Simulation summary

Formula & Symmetry & Method & Volume [Å3/atom] & experiment \\
\hline
zinc-blende cadmium telluride & - & DFT (r2SCAN) & 35 & volume 34.01 Å³/atom (diffraction) \\
SrC4O4 & I4/mcm & DFT (r2SCAN) & 12 & - \\
cubic Ga5 O8 Zn1 & F-43m & DFT (r2SCAN) & 11 & - \\
trigonal Cl6 In1 V2 & P-31m & DFT (r2SCAN) & 26 & - \\
orthorhombic Ge4 Ni7 & Imm2 & DFT (r2SCAN) & 12 & - \\
hexagonal delafossite copper scandium oxide & - & HSEsol & 12 & volume 12.78 Å³/atom (11 K, diffraction) \\
Aurivillius-phase barium bismuth niobate & - & hybrid DFT (HSE06) & 14 & - \\
orthorhombic Dy3 Ga4 & Immm & DFT (r2SCAN) & 22 & - \\
rhombohedral O6 Pd1 Sr4 & R-3c & DFT (r2SCAN) & 15 & - \\
monoclinic Ag2 Cd1 Ge1 Se1 Te3 & Cm & r²SCAN+rVV10 & 30 & - \\
tetragonal Al1 In1 Na2 Te4 & I-4 & HSEsol & 35 & - \\
LiAlTiO4 & Imma & DFT (r2SCAN) & 10 & - \\